PBE+D2 gives NbMo [Pm-3m] a ΔE<sub>f</sub> of -0.13 eV per atom. PBEsol gives Zn<sub>3</sub>InGaO<sub>6</sub> [R3m] (+1.2% (0001) biaxial strain) a strain along the (0001) plane normal of -1.088 %. r2SCAN+rVV10 gives an isolated sheet of GeSb<sub>2</sub>SeTe<sub>3</sub> (uniaxial Δa/a<sub>0</sub> = +1%, with a the shortest lattice vector) (remark: doubtful) an E<sub>vac</sub> − E<sub>CBM</sub> of 5.26 eV. r2SCAN+D4 gives rock-salt CaTe (P = 0.5 GPa) an average electron effective mass of 0.35 mₑ. WC predicts that TiNbO<sub>4</sub> [P-4m2] has a magnetic moment per atom of 0.15 μB/atom. r2SCAN+D3(BJ) gives W2Sn2S5Te3 [P3m1] (+1% biaxial strain in the (0001) plane) a cell volume per atom of 23.1 Å³/atom. PBE+U predicts that ordered Mg<sub>0.5</sub>Zn<sub>0.5</sub>O [P-6m2] (-0.75% (10-10) biaxial strain) has a hole effective mass (harmonic mean over directions) of 1.082 mₑ, a strain energy of 0.735 meV per atom and a direction-averaged in-plane stress σ<sub>ip</sub> (positive for tension) of -1.259 GPa. PBEsol gives Zr2CoNiIn [Cmmm] (-0.75% biaxial strain in the (001) plane) a D(E) averaged from about 0.2 eV below to about 0.2 eV above E<sub>F</sub> of 0.745 states/eV per atom, a strain energy of 1.324 meV per atom and a direction-averaged in-plane stress σ<sub>ip</sub> (positive for tension) of -1.498 GPa. In experiments on unstrained Al2Cu (I4/mcm), the volume is 14.96 Å³/atom (diffraction). EAM (force field) gives fluorite-type Al<sub>2</sub>Cu [Fm-3m] (+1.5% (001) biaxial strain) a cell volume per atom of 15.4 Å³/atom. PBEsol gives ordered Zr<sub>0.5</sub>Ti<sub>0.5</sub>N [Cmmm] (+0.5% (010) biaxial strain) a D(E) averaged from about 0.4 eV below to about 0.4 eV above E<sub>F</sub> of 0.384 states/eV per atom, a strain energy of 0.831 meV per atom and a direction-averaged in-plane stress σ<sub>ip</sub> (positive for tension) of 2.646 GPa. PBEsol gives In<sub>4</sub>Al<sub>2</sub>P<sub>5</sub>Sb [Pm] (remark: doubtful: the gap is so narrow that the bands may be inverted) an average electron effective mass of 0.09 mₑ. Measurements on KLi6BiO6 (R-3m) find a volume of 10.65 Å³/atom (293 K, diffraction). PET-OMAD-S+D3(BJ) (machine-learned potential) gives KLi<sub>6</sub>BiO<sub>6</sub> [R-3m] a cell volume per atom of 10.2 Å³/atom. PBEsol gives ordered AlP<sub>0.375</sub>As<sub>0.625</sub> [Amm2] an average electron effective mass of 0.31 mₑ. PBE gives MnNi<sub>2</sub>Ge<sub>2</sub> [Cmcm] (-3% (100) biaxial strain) (remark: doubtful) a cell volume per atom of 13.4 Å³/atom. HSE06@PBE predicts that K2SrSnBr6 [P4/m] (at 4 GPa) has a calculated E<sub>g</sub> of 1.96 eV. As measured, CsCl (Pm-3m) has a volume of 35.04 Å³/atom (diffraction). PBE gives alpha-CsCl a cell volume per atom of 37.0 Å³/atom. PBEsol gives HfZr<sub>2</sub>Ti<sub>2</sub>N<sub>5</sub> [R-3m] ([0001] axis strained uniaxially by +2%) a D(E) averaged from about 0.2 eV below to about 0.2 eV above E<sub>F</sub> of 0.360 states/eV per atom, a strain energy of 4.608 meV per atom and a uniaxial normal stress (compression negative) of 7.103 GPa. GFN1-xTB (tight binding) predicts that GaAl<sub>2</sub>As<sub>3</sub> [Cm] (Cm configuration, 39% heteroatomic pairs) has a bulk modulus B of 63 GPa. PBE predicts that Ti<sub>2</sub>NbN<sub>3</sub> [Immm] ([100] axis strained uniaxially by -1.5%) has a maximum distance from Ti to its first-shell neighbors of 2.161 angstrom and a mean ε<sub>trans</sub> of 0.429 %. HSE06 predicts that TaVO5 [C2/m] has a calculated E<sub>g</sub> of 2.38 eV. r2SCAN gives CrMnP2 [P-3m1] (on the lattice of CrMnAs2) a magnetic moment per atom of 1.63 μB/atom. When SrZrO3 (Pnma) is measured, the volume is 13.79 Å³/atom (diffraction). PET-OMat-S (machine-learned potential) predicts that cubic perovskite SrZrO<sub>3</sub> has a cell volume per atom of 14.5 Å³/atom. r2SCAN gives BaSrTi2O6 [Amm2] (+1.2% biaxial strain in the (001) plane) a lowest optical phonon frequency at Γ (imaginary shown as negative) of -157.9 cm^-1. vdW-DF-cx predicts that Cd<sub>2</sub>HfZrO<sub>6</sub> [I4/m] (remark: doubtful: it includes the strain energy of another functional's geometry) has a ΔE<sub>f</sub> of -2.60 eV per atom. PBE0@PBE predicts that SnC<sub>3</sub>O<sub>8</sub> [P3m1] has a calculated E<sub>g</sub>^dir of 3.938 eV. HSE06@PBE gives ordered Cd<sub>0.5</sub>Zn<sub>0.5</sub>Te [Pmc2<sub>1</sub>] a calculated E<sub>g</sub> of 1.52 eV. PBEsol predicts that LaCuOSe [P4/nmm] has a lowest optical phonon frequency at Γ (imaginary shown as negative) of 57.41 cm^-1. PET-OMat-S (machine-learned potential) predicts that B<sub>6</sub>N<sub>5</sub>P [R3] (-2.4% (0001) biaxial strain) has a strain energy of 22.57 meV per atom and a direction-averaged in-plane stress σ<sub>ip</sub> (positive for tension) of -22.88 GPa. GFN1-xTB (tight binding) predicts that ordered MoS<sub>0.5</sub>Se<sub>1.5</sub> [P-6m2] (+0.75% (0001) biaxial strain) (remark: doubtful: it relaxed to a cell whose proportions differ from the given one's by over 8%) has a hole effective mass (harmonic mean over directions) of 1.493 mₑ, a strain energy of 1.084 meV per atom and a direction-averaged in-plane stress σ<sub>ip</sub> (positive for tension) of 1.163 GPa. r2SCAN gives LaRu<sub>2</sub>Ge<sub>2</sub> [I4/mmm] a cell volume per atom of 18.8 Å³/atom. PET-OMAD-S+D3(BJ) (machine-learned potential) predicts that Ta<sub>3</sub>N<sub>5</sub> [Imm2] (-1.5% (001) biaxial strain) has a strain energy of 8.413 meV per atom and a direction-averaged in-plane stress σ<sub>ip</sub> (positive for tension) of -8.314 GPa. Measurements on unstrained Ir (Fm-3m) find a volume of 14.15 Å³/atom (diffraction). PBE gives hcp Ir [P6<sub>3</sub>/mmc] (-1.5% (11-20) biaxial strain) a cell volume per atom of 14.3 Å³/atom.